Simulation summary

[DFT-r2SCAN] Sr2ZrPbO6 [R3] (remark: doubtful): electron band mass = 0.47 mₑ
[DFT-PBEsol] K2ZnCdSTe2 [Cm]: polycrystalline longitudinal sound velocity = 2.817 km/s, shear sound speed (polycrystalline) = 1.478 km/s, elastic Debye temperature θD = 157.1 K
[rMGGAC] AlGa3AsSb3 [Pmm2]: calculated band-gap energy = 1.4 eV
[AK13] KAgAlGaS4 [I-4]: orientationally averaged effective hole mass (harmonic average) = 3.201 mₑ
[DFT-r2SCAN] BaMg2As2 [Fddd]: total-energy difference E − E_I4/mmm = 30.54 meV atom⁻¹
[HSE06+D3(BJ)] indium monosulfide (InS) [R-3m]: calculated band-gap energy = 1.6 eV; vs measured: InS (orthorhombic, Pnnm): band gap = 2.11 eV (single crystal, 10 K, optical absorption)
[vdW-DF2] WRu5N3 [P3m1]: calculated band-gap energy = 0.0 eV
[r2SCAN+D3(BJ)-ATM] Mg2Y6Ga3Si [I4mm]: calculated band-gap energy = 0.0 eV